{"compound": "Al3GaO6", "space_group": "R3, rhombohedral", "system": "Ge dopant on a Ga site (Ge_Ga), substitution level 1/4", "method": "DFT (LDA)", "computed largest energy gap near the Fermi level [eV]": 3.198, "computed energy gap between occupied and unoccupied states [eV]": 0.000, "experiment": "Al3GaO6 (alloy, R-3c): band gap 7.88 eV (film, XPS energy-loss onset)"}
{"compound": "Zn6SSe5", "space_group": "P3m1, trigonal", "system": "P dopant on a S site (P_S), substitution level 1/4", "method": "DFT-PBE", "remark": "doubtful: it includes the strain energy of another functional's geometry", "ΔE_sub [eV]": 2.08}
{"compound": "ZnHg2SeTe2(100) slab", "space_group": "Imm2, orthorhombic", "system": "6.6 Å slab", "method": "DFT-PBEsol", "avg. NN distance rNN [Å]": 2.609, "slab thickness d between the centres of the outermost atoms [Å]": 5.026, "shortest interatomic distance d_min [Å]": 2.400}
{"compound": "HfMg2SiAs4", "space_group": "I-4, tetragonal", "method": "AM05", "remark": "doubtful: it includes the strain energy of another functional's geometry", "enthalpy of mixing ΔH_mix from the I-42d end members MgSiAs2 and MgHfAs2 [meV per atom]": 33.93}
{"compound": "Ba2AgSb", "space_group": "Fm-3m", "system": "(110) surface, 11.6 Å film", "method": "DFT-PBE", "remark": "doubtful: the gap is so narrow that the bands may be crossed or inverted", "computed direct gap Eg,dir [eV]": 0.401}
{"compound": "W2AlLiO8", "space_group": "P2, monoclinic", "system": "neutral native Al interstitial (Al_i), 24-atom supercell, elemental reference states", "method": "DFT-PBEsol", "remark": "doubtful: it includes the strain energy of another functional's geometry", "formation energy [eV]": -1.18}
{"compound": "monoclinic ZrO2", "space_group": "P21/c", "system": "(001) surface, 8.0 Å film", "method": "HSE06@PBE", "EA [eV]": 2.54, "experiment": "ZrO2 (phase not stated): electron affinity 2.5 eV"}
{"compound": "AlGaP2(11-20) slab", "space_group": "P3m1, trigonal", "system": "3.8 Å slab", "method": "DFT-PBE", "surface energy σ [J/m^2]": 0.61}
{"compound": "InSc3N4", "space_group": "Pmmm, orthorhombic", "method": "DFT-HSE06", "computed largest energy gap near the Fermi level [eV]": 1.735, "computed energy gap between occupied and unoccupied states [eV]": 1.735}
{"compound": "NbYSe4", "space_group": "P-6m2, hexagonal", "method": "DFT-PBEsol", "remark": "doubtful", "near-Fermi-level density of states (DOS, window half-width ≈ 0.4 eV) [states/eV per atom]": 0.836}
{"compound": "Al2Mg", "space_group": "Cmcm, orthorhombic", "system": "Cd dopant on an Al site (Cd_Al) (next to 6 Al and 6 Mg), substitution level 1/24", "method": "revTPSS", "near-Fermi-level density of states (DOS, window half-width ≈ 0.4 eV) [states/eV per atom]": 0.418}
{"compound": "Al2Ga2As3Sb", "space_group": "R3m, rhombohedral", "system": "neutral Al-on-Ga antisite (Al_Ga) (next to 4 As), 32 atoms/cell", "method": "DFT-PBEsol", "computed energy gap between occupied and unoccupied states [eV]": 0.000}
{"compound": "CrSr2O4Cl", "space_group": "Pbcm, orthorhombic", "system": "neutral C at an interstitial site (C_i), 32-atom supercell, elemental reference states", "method": "DFT-PBEsol", "formation energy [eV]": 4.15}
{"compound": "Cd3Br4Cl2", "space_group": "P-1, triclinic", "method": "r2SCAN+D3(BJ)", "electron band mass [m0]": 0.32}
{"compound": "ZnCuNiTi(110) slab", "space_group": "P4mm, tetragonal", "system": "8.6 Å slab", "method": "r2SCAN+rVV10", "work function φ [eV]": 4.38}
{"compound": "MoW3Se6Te2", "space_group": "P3m1, trigonal", "system": "As dopant on a Te site (As_Te) (site 2 of 2), substitution level 1/8", "method": "PBE+D3(BJ)", "unit-cell parameter a [Å]": 3.328, "cell parameter along the c axis [Å]": 25.89, "mean dopant–neighbour distance over the 3 closest atoms [Å]": 2.565, "ΔV_atom/V_atom [%]": -0.936}